rock-salt KBr in Fm-3m, at 1 GPa by HSE06 hybrid DFT => calculated direct band gap 5.606 eV [experiment: KBr (Fm-3m) at ambient pressure: band gap 7.4 eV]
AgRbI2 in P-3m1, at a pressure of 1 GPa by HSE06 hybrid DFT => calculated direct band gap 3.582 eV